| Crystal | Space group | Case | Theory | Remark | Result | experimental value |
|---|---|---|---|---|---|---|
| HgIn2GeP4 | No. 121 | - | hybrid DFT (HSE06) | - | calculated lowest direct bandgap 1.08 eV; crystallographic density D_x 5.42 g cm⁻³ | - |
| Rb3Ca2W2O8(AsO4) | No. 15 | - | DFT (r2SCAN) | - | net magnetization 0.00 Bohr magnetons per atom | - |
| Cd4SnGe2SiAs8 | No. 1 | - | a photodiode's simulation (drift-diffusion, with HSE06's gap and carriers and r²SCAN+rVV10's spectrum) | - | photodiode f_3dB 95.54 GHz; bandwidth-efficiency product 92.03 GHz; saturation current density J_sat 33809.6 A/cm²; photodiode quantum efficiency (QE) at 850 nm 96 % | - |
| (510) ordered InAs0.2P0.8 surface | No. 36 | - | r²SCAN+rVV10 | - | E_surf 0.72 J m-2 | - |
| 2H-MoS2 | No. 194 | - | HSE06+D3 | - | HSE06 bulk modulus 75 GPa; G_HSE06 56 GPa; modulus of elasticity (HSE06) 135 GPa | bulk modulus = 53.4 GPa (powder, energy-dispersive synchrotron XRD in a diamond anvil cell), Young's modulus = 200 GPa (bulk, approximate) |
| AgMgF5 | C2/c | - | DFT (r2SCAN) | - | formation energy per atom -2.29 eV per atom | - |
| Sr2HgS3 | I4/mmm | - | hybrid DFT (HSE06) | - | calculated lowest direct bandgap 1.59 eV | - |
| LiGa2Al | No. 123 | - | DFT (r2SCAN) | - | plasma frequency anisotropy ω_p,mid/ω_p,max along the principal axes 1; solar absorption efficiency of a flat surface 19 %; light transmittance τ_v of a layer of thickness 10 nm under daylight illumination 9 %; −ε′/ε″ (250 nm) 2.78; R(250 nm) 81 %; reflectance contrast between polarisations at 250 nm 6 points | - |
| Zr3Zn | P4/mmm | spin-orbit: if heavy | anisotropic Eliashberg theory in r²SCAN | - | superconducting transition temperature from anisotropic Eliashberg theory in r2SCAN, including any correction for spin-orbit coupling 4.4 K | - |
| Rb3C6F2 | No. 164 | - | DFT (r2SCAN) | - | net magnetization 0.00 Bohr magnetons per atom | - |
| Si2(CN2)N2 | No. 41 | - | DFT (r2SCAN) | - | ε_s 6.3 | - |
| (0001) KTa(BO3)2 surface | No. 148 | another cut of the same face | DFT (r2SCAN) | may be polar | E_surf 0.98 J m-2 | - |
| La8NiRh5 | I-4 | (112) surface, no spin | DFT (r2SCAN) | - | E_surf 0.90 J m-2 | - |
| AcBiO4 | No. 63 | - | hybrid DFT (HSE06) | - | calculated energy gap 1.38 eV | - |
| BiScO4 | No. 13 | - | r²SCAN+rVV10 | - | compression modulus 153 GPa | - |
| Ti4Ag9C3 | No. 10 | - | DFT (PBEsol) | - | V/N 14.5 A^3/atom | - |